Simulation summary

crystal; symmetry; case; theory; result; measured
fcc nickel; -; -; r2SCAN meta-GGA; volume 11 Å³ per atom; volume = 10.94 Å³/atom (diffraction)
rhombohedral Sb2B3N5; R3m; [0001] axis strained uniaxially by -1%; SevenNet-l3i5 (machine-learned potential); "energy relative to the unstrained cell 1.157 meV/atom; uniaxial stress, positive in tension -3.403 GPa"; -
tetragonal La4MnFe3Si4; P-4m2; -; PET-OMat-S (machine-learned potential); energy of formation -0.6 eV per atom; -
Pb2Si3C3Sn2; R3m; -; rev-vdW-DF2; volume 19 Å³ per atom; -
CsCl-type silver monobromide; Pm-3m; -; PET-OMAD-S (machine-learned potential); energy relative to the rocksalt structure 188.0 meV/atom; -
monoclinic GeSi2; Cm; -; vdW-DF-cx; computed band gap 0.4 eV; -
monoclinic MoSnPt2S8; C2/m; -; GGA-PBEsol; "density of states within about 0.4 eV of the Fermi level 0.383 states/eV per atom; spin polarisation near the Fermi level 25.00 %; largest spin moment on one atom 1.034 μB"; -
monoclinic Ti4TaGa4Al; C2/m; -; SevenNet-l3i5 (machine-learned potential); "shear modulus (Hill average) 30.19 GPa; Young's modulus (Hill average) 83.38 GPa; Poisson's ratio (Hill average) 0.381; longitudinal speed of sound in a polycrystal 4.720 km/s; transverse speed of sound in a polycrystal 2.070 km/s; elastic Debye temperature 276.2 K"; -